Computed values

Compound & Symmetry & Case & Functional & Remark & Result & experiment \\
\hline
Be$_2$CON$_2$ & Pmc2$_1$ & - & HSE06 hybrid DFT & - & computed band gap 1.53 eV & - \\
InY$_4$N$_5$ & I4/mmm & - & r2SCAN meta-GGA & - & formation energy -1.54 eV per atom & - \\
SnIn$_2$MgO$_6$ & Pna2$_1$ & - & r²SCAN+rVV10 & - & magnetic moment 0.00 μB per atom & - \\
VTiCa$_2$N$_4$ & R-3m & - & r2SCAN meta-GGA & - & bulk modulus 196 GPa & - \\
Nb$_2$ZrO$_5$ & P-1 & - & r2SCAN meta-GGA & - & volume 12.7 Å³ per atom & - \\
CoHfP & Pnma & - & r2SCAN meta-GGA & - & magnetic moment 0.00 μB per atom & - \\
CoY & Pnma & - & r2SCAN meta-GGA & not an altermagnet, but too close in energy to one to be ranked & spin polarisation of a current along its best direction 0.00 %; largest altermagnetic splitting 0.00 eV; mean altermagnetic splitting 0.000 eV & - \\
VGaSc$_2$N$_2$ & P6$_3$/mmc & - & r2SCAN meta-GGA & - & magnetic moment 0.00 μB per atom & - \\
BaMgS2 & Pnma & - & diffusion Monte Carlo on cohesion (with LDA's fixed nodes) & - & cohesive energy by diffusion Monte Carlo 4.37 eV per atom & - \\
Cu2ZnNiO5 & Cm & - & r²SCAN+U & the magnetic order is undecided & magnetic moment 0.06 μB per atom & - \\
RuCo$_2$Fe$_3$Li$_5$As$_6$ & Pmm2 & - & r2SCAN meta-GGA & - & largest atomic moment 2.80 μB; magnetisation 0.00 T; size of the spin polarisation at Fermi level 0.00 %; lead of parallel spins over the best other order -101 meV per magnetic atom & - \\
Al$_3$CO$_2$ & P3 & no spin & r²SCAN+rVV10 & - & formation energy -1.84 eV per atom & - \\
CrMgN$_2$ & R-3m & - & r2SCAN meta-GGA & - & density 4.71 g/cm³; energy above competing phases 32 meV/atom; cohesive energy 4.53 eV/atom & - \\
RuTi$_2$O$_6$ & P2$_1$/c & - & r2SCAN meta-GGA & - & computed band gap 0.00 eV & - \\
PtMn$_5$As$_2$ & P2$_1$/c & - & r²SCAN+rVV10 & - & magnetic moment 0.00 μB per atom & - \\
MoNbAlO$_7$ & P4$_1$ & - & r²SCAN+rVV10 & - & formation energy -2.68 eV per atom & - \\
Ba3SiO & Pnma & - & r2SCAN meta-GGA & - & magnetic moment 0.00 μB per atom & - \\
Nb$_6$KTe$_8$ & P-3 & - & r²SCAN+rVV10 & - & formation energy -0.64 eV per atom & - \\
AgMg2InTe4 & I-4 & - & r²SCAN+rVV10 & - & magnetic moment 0.00 μB per atom & - \\
HgLiAs & Pnma & - & r²SCAN with spin-orbit coupling & - & inversion energy by r2SCAN (negative if inverted) -0.59 eV & - \\
LaCa$_3$As$_3$ & R3c & - & r2SCAN meta-GGA & - & bulk modulus 50 GPa & - \\
Ni$_3$Mn & P6$_3$/mmc & - & GGA-PBEsol & - & volume 10.7 Å³ per atom & Ni3Mn (Pm-3m): volume 11.60 Å³/atom (diffraction) \\
MgGeO$_4$H$_2$ & Fdd2 & - & HSE06+D3 & - & computed band gap 5.27 eV & - \\
SiB$_{10}$P$_{10}$ & I4$_1$md & - & HSE06 hybrid DFT & - & bulk modulus in HSE06 169 GPa; shear modulus in HSE06 166 GPa; Young's modulus in HSE06 374 GPa & - \\